Calculated properties

CaLa2Zn (space group P4/mmm, #123) | HSE06 (remark: doubtful: it includes the strain energy of another functional's geometry) | energy of formation -0.1 eV/atom
Bi4SeTe5 (space group C2/m, #12) | PET-OMat-S (machine-learned potential) (remark: without LO-TO splitting) | top optical phonon 142 cm-1
BaPtZnIn (space group Cm, #8) | HSE06 | density of states within about 0.4 eV of the Fermi level 0.458 states/eV per atom
SnPtS3Se (space group Pm) | HSE06+D3(BJ) | calculated band gap 1.3 eV
BeCd3Se2Te2 (space group Pmm2, #25) | PBEsol (remark: doubtful) | static permittivity 12
Nb6C3N (space group R3, #146) | optB88-vdW (remark: doubtful: it includes the strain energy of another functional's geometry) | energy of formation -0.7 eV/atom
Hg3SSe2 (space group C2/c) | BEEF-vdW | mean electron mass 0.51 m_e
KNbO3 (space group P4mm, #99), -3% uniaxial deformation along [001] | r2SCAN | calculated smallest direct gap 2.780 eV
alpha-Ga2O3, biaxially strained by -1.2% in the (10-10) plane | SevenNet-0 (machine-learned potential) | volume 10 Å³/atom; vs experimental value: unstrained Ga2O3 (C2/m): volume 10.44 Å³/atom (273 K, diffraction)
Ba2AuIn3 (space group Cm, #8), biaxially strained by +3% in the (001) plane | r2SCAN | volume 32 Å³/atom
Ca4BaTe5 (space group I4/mmm, #139) | PET-OMAD-S (machine-learned potential) (remark: without LO-TO splitting) | top optical phonon 195 cm-1
K2ThI6 (space group P-31m, #162) | LAK | calculated band gap 3.6 eV
Zr4V4Al3Ga (space group Amm2, #38) | HSE12+SOC | calculated band gap 0.0 eV
Cs2H2S (space group I4/mmm, #139) | PET-OMAD-S (machine-learned potential) | volume 26 Å³/atom
Ag2CdSiSe4 (space group I-42m, #121) | SevenNet-l3i5+D3(BJ) (machine-learned potential) (remark: without LO-TO splitting) | top optical phonon 409 cm-1
AgSeO3 (space group P2_1/m, #11) | MACE-MPA-0 (machine-learned potential) | lowest optical phonon at the zone centre (negative if imaginary) -171.6 cm⁻¹
In2GaP2Sb (space group I-4m2, #119), 0.5 GPa | PET-OMat-S (machine-learned potential) | volume 27 Å³/atom
Li6BiSb (space group P4/mmm, #123), superlattice with a 1 + 1 repeat | r2SCAN | hole mass (harmonic mean over directions) 0.266 m_e
ZnGa2 (space group Fm-3m, #225) | optB88-vdW | energy of formation 0.0 eV/atom
Zn4InGaO7 (space group P6_3/mmc, #194), biaxially strained by -2.4% in the (11-20) plane | r2SCAN | lattice constant c 32.05 Å | density 6.193 g/cm³ | mean distance to the nearest neighbour 1.946 Å | shortest distance from Ga to its first shell of neighbours 1.890 Å | longest distance from Ga to its first shell of neighbours 1.939 Å | strain normal to the (11-20) plane 2.749 %; vs experimental value: unstrained Zn4InGaO7 ((1,4)-type, P63/mmc): a = 3.284, c = 32.89 Å
CsCdTlF4 (space group I4mm, #107) | PBEsol (remark: doubtful: two programs disagree under PBEsol; without LO-TO splitting) | top optical phonon 395 cm-1
MgSiO3 post-perovskite, +1% uniaxial deformation along [010] | PET-OMat-S (machine-learned potential) | volume 8 Å³/atom; vs experimental value: unstrained MgSiO3 (Pbca): volume 10.39 Å³/atom (diffraction)
MgV2F6 (space group C2/m, #12) | rVV10 (remark: not the ground state) | energy of formation -2.9 eV/atom
BN (space group F-43m, #216), -1% uniaxial deformation along [001] | HSE06 | calculated band gap 5.7 eV; vs experimental value: unstrained BN (cubic, F-43m): band gap 6.4 eV